Computed values

(100) intermetallic La₂Ni₂Ga surface [#65], film 3.9 angstroms in thickness
functional: PBEsol
work function Φ: 2.71 eV

titanium zinc telluride (Ti₆ZnTe₂) [#189], (10-10) face, film 6.1 angstroms in thickness
functional: r²SCAN+rVV10+SOC
work function Φ: 3.69 eV

PtTe2 [P63mc], sheet, 3 layers
functional: LDA
work function Φ: 4.55 eV
expt.: PtTe2 (1T, P-3m1): work function = 4.65 eV (single crystal, (001) face, ultraviolet photoelectron spectroscopy)

strontium platinum copper arsenide (SrPtCuAs₂) [#129], (100) face, film 4.3 angstroms in thickness
functional: r2SCAN
work function Φ: 3.63 eV